DFT results

* Al8C3Si3 (Cm), (001) in-plane biaxial strain of +3%: MACE-MPA-0 (machine-learned potential) ΔE vs. the undeformed cell 9.018 meV/atom, average in-plane stress (tensile positive) 2.650 GPa
* 2H-WSe2 (P63/mmc), -3.6% biaxial strain in the (0001) plane: DFT-LDA (remark: without LO-TO splitting) highest phonon wavenumber at q = 0 (without LO–TO splitting) 319 cm-1 [observed: unstrained WSe2 (P63/mmc): highest zone-centre phonon = 310 cm⁻¹ (resonant Raman scattering)]